paramontroseite VO2 (Pnma); r²SCAN+U; average volume per atom: 10.7 Å³ per atom [expt.: volume = 11.21 Å³/atom (diffraction)]
SrLa2Se2S2 (Pnma); HSE06; average volume per atom: 28.5 Å³ per atom